Computed values

## In5Ga3Se7S [P3m1], +1.6% biaxial strain in the (0001) plane
r2SCAN+D3(BJ) results
E_strained − E_unstrained: 3.956 meV/atom
direction-averaged in-plane stress σip (positive for tension): 1.473 GPa

## UIrGa5 [P4/mmm], +0.5% uniaxial strain along [100]
hybrid DFT (HSE06) results
average volume per atom: 18 Å^3/atom
experiment: unstrained UIrGa5 (P4/mmm): volume = 17.96 Å³/atom (diffraction)

## WAs2 [Cmc21], -0.5% uniaxial strain along [001]
r2SCAN-L results
density of electronic states g(E) within roughly 0.2 eV on either side of the Fermi level: 0.199 states/eV per atom

## Zr4RuSi4 [C2/m]
PET-OMat-S (machine-learned potential) results
average volume per atom: 17 Å^3/atom

## strontium orthostannate (Sr2SnO4) [P2_1/c], +0.8% uniaxial strain along [010]
DFT-PBEsol results
remark: doubtful
directionally averaged hole effective mass (harmonic mean): 3.173 m0

## ordered LuW0.5Mo0.5 [P4mm], -2% biaxial strain in the (100) plane
optPBE-vdW results
density of electronic states g(E) within roughly 0.2 eV on either side of the Fermi level: 0.815 states/eV per atom
⟨vF⟩: 3.446 10⁵ m/s

## Nb4Ga3 [P6/mmm]
DFT (r2SCAN) results
E_form: -0.3 eV per atom

## FeNi2Co9N3 [P-3m1]
SevenNet-l3i5 (machine-learned potential) results
E_form: 0.0 eV per atom

## rhenium triboride (ReB3) [R-3m]
SCAN+rVV10 results
average volume per atom: 9 Å^3/atom

## HfSn2Se6 [R-3], -1% biaxial strain in the (0001) plane
rev-vdW-DF2 results
calculated VBM–CBM gap: 0.0 eV

## Nb4Mo3Co2 [P-3m1]
DFT (r2SCAN) results
average volume per atom: 16 Å^3/atom

## MnFe2Si3 [Cmmm]
DFT-PBEsol results
lowest optical-branch frequency at the BZ center (negative for an imaginary mode): 198.9 cm⁻¹

## lead tungstate (PbWO4) [C2/c], on the lattice of CeWO4
hybrid DFT (HSE06) results
calculated minimum direct band gap: 2.504 eV
experiment: unstrained PbWO4 (scheelite, I41/a): band gap = 3.9 eV

## CoPdGe2Si2 [R-3m], on the lattice of RuPdGe2Si2
r2SCAN-L results
density of electronic states g(E) within roughly 0.2 eV on either side of the Fermi level: 0.315 states/eV per atom

## Pb3CdSSe3 [Cm]
DFT (r2SCAN) results
Debye characteristic temperature from elastic data: 192.9 K

## Ti4NbC3N2 [R-3m]
SevenNet-0 (machine-learned potential) results
E_form: -1.2 eV per atom

## PNS2Cl6 [Immm]
HSE06+D3 results
theoretical density: 2.142 g/cm³
average nearest-neighbor distance ⟨dNN⟩: 1.940 angstrom
unit-cell edge length a: 6.974 angstrom
cell parameter along the b axis: 7.720 angstrom
c-axis length: 9.267 angstrom
⟨dNN⟩ (P site, 6-fold coordination): 2.140 angstrom

## Sr3Sc2O6 [I4/mmm]
WC results
average volume per atom: 15 Å^3/atom

## β-Nb2C [P-31m], +2.25% shear strain between [11-20] and [1-100]
DFT (r2SCAN) results
calculated VBM–CBM gap: 0.0 eV
experiment: unstrained NbC0.5 (alloy, orthorhombic): band gap = 0 eV (a metal, no gap)

## Fe5Mn3 [I4/mmm]
SCAN+rVV10 results
remark: doubtful
calculated VBM–CBM gap: 0.0 eV

## Ga2AlBP3Sb [P3m1]
r2SCAN-L results
density of electronic states g(E) within roughly 0.2 eV on either side of the Fermi level: 0.131 states/eV per atom

## CoPd2 [Pnma]
r2SCAN-L results
magnetic moment: 0.9 μB per atom

## bismuth oxyfluoride (BiOF) [R-3m], on the lattice of HoOF
SevenNet-0 (machine-learned potential) results
G_VRH: 34.64 GPa
Hill-averaged Young's modulus: 99.23 GPa
elastic constant C11: 291.9 GPa
elastic constant C12: 233.3 GPa
elastic constant C13: 213.9 GPa
elastic constant C33: 297.4 GPa

## MnCo5Ga6 [Cmmm]
PET-OMat-S (machine-learned potential) results
compression modulus: 139 GPa

## gamma''-NbNi3 [I4/mmm]
DFT-PBEsol results
average volume per atom: 12 Å^3/atom
experiment: volume = 12.14 Å³/atom (diffraction)

## ZnO2 [Pa-3], +3% uniaxial strain along [110]
DD-PBE0 results
calculated VBM–CBM gap: 4.9 eV
experiment: ZnO2 (Pa-3): band gap = 4.6 eV (nanostructure, optical absorption)

## strontium metavanadate (SrV2O6) [P-31m]
MACE-MPA-0 (machine-learned potential) results
G_VRH: 39.76 GPa
Hill-averaged Young's modulus: 104.5 GPa
elastic constant C11: 202.3 GPa
elastic constant C12: 96.85 GPa
elastic constant C13: 45.19 GPa
elastic constant C33: 116.1 GPa

## Hg4SSeTe2 [P1]
PET-OMat-S+D3(BJ) (machine-learned potential) results
frequency of the highest optical mode at Γ in the computed cell: 238.2 cm⁻¹
relative energy vs. I-42m ordering: -2.707 meV/atom

## palladium monotelluride (PdTe) [Fm-3m]
WC results
density of electronic states g(E) within roughly 0.2 eV on either side of the Fermi level: 0.630 states/eV per atom
⟨vF⟩: 9.351 10⁵ m/s

## InAlPAs [Cm]
GW (G₀W₀@r2SCAN) results
calculated VBM–CBM gap: 2.0 eV

## TaRuCoAl [Pmmm]
DFT (LDA) results
remark: doubtful: the run may have ended in a false, metastable or unconverged electronic or spin state
magnetic moment: 0.0 μB per atom

## chalcopyrite cadmium germanium arsenide
DFT-PBEsol results
elastic constant C44: 38.25 GPa
Hill-averaged Poisson ratio: 0.296
vL (polycrystal): 4.217 km s⁻¹
polycrystalline shear wave velocity: 2.271 km s⁻¹
Debye characteristic temperature from elastic data: 258.2 K
experiment: C44 = 42.1 GPa (chalcopyrite, single crystal, 290 K, ultrasonic wave velocity), Poisson's ratio = 0.32, longitudinal speed of sound = 3.78 km/s, Debye temperature = 241 K (chalcopyrite, calorimetric, 0 K value, low-temperature specific heat)